| Crystal | Space group | System | Theory | Remark | Calculated band gap [eV] | lab value |
|---|---|---|---|---|---|---|
| 1T-PdSe2 | - | relaxed from C2/m | PBEsol+DMFT | - | 0.00 | PdSe2 (layered pentagonal, Pbca): band gap = 0.5 eV (optical transmission and reflection) |
| Nb5Ti2 | C2/m | - | r2SCAN | - | 0.00 | - |
| V5Mo | P-3m1 | - | WC | - | 0.00 | - |
| InSbF6 | R-3 | on the lattice of InAsF6 | HSE06 | doubtful: two programs disagree under PBEsol | 4.28 | - |
| GaYIn | P-62m | - | HSE06 | - | 0.00 | - |
| AsOF | P21 | -0.5% biaxial strain in the (010) plane | AK13 | - | 4.77 | - |
| C10H14O4Pt | P-1 | (001) in-plane biaxial strain of -0.5% | r2SCAN0 | - | 4.47 | - |
| ZrSe3 | P21/m | - | HSE06+D3 | - | 1.12 | band gap = 1.1 eV (single crystal, 295 K, optical absorption) |
| BaCaMnO4 | I4mm | +0.5% uniaxial strain along [001] | r2SCAN | - | 0.97 | - |
| ZrMgLiNaSe4 | P2/m | - | r2SCAN | - | 0.89 | - |
| V5S8 | C2/m | (100) in-plane biaxial strain of +0.5% | r2SCAN | - | 0.19 | - |
| Pb4CdTe5 | I4/mmm | +2% biaxial strain in the (001) plane, other dimensions held | HSE06 | - | 0.68 | - |
| ordered Ta0.5Nb0.5N | Imm2 | (001) in-plane biaxial strain of +0.8% | PBEsol | - | 0.00 | - |
| Pd5S | C2/m | - | PBEsol | - | 0.00 | - |
| Zr5Si4 | R-3m | (0001) in-plane biaxial strain of +1.5% | PBEsol | - | 0.00 | - |
| LiYO2 | P63/mmc | - | HSE06 | - | 4.90 | - |
| Cu4PtNb | F-43m | (001) in-plane biaxial strain of +3.6% | r2SCAN | - | 0.00 | - |
| CrS2 | Fmm2 | - | PBEsol+DMFT | - | 0.51 | - |
| TiZr2Se6 | P-31m | - | LDA | doubtful: the gap is so narrow that the bands may be crossed or inverted | 0.04 | - |
| WMo2V8Hf | P3m1 | 10 GPa | optPBE-vdW | - | 0.00 | - |
| TlTiBr6 | R-3 | - | HSE06 | - | 0.00 | - |
| Cu4AuCa2As3 | P-4m2 | (001) in-plane biaxial strain of -1.2% | HSE06 | - | 0.00 | - |
| La3GeN2 | I4/mmm | - | WC | - | 0.00 | - |
| HgKRbSb | P-3m1 | - | LAK | - | 0.00 | - |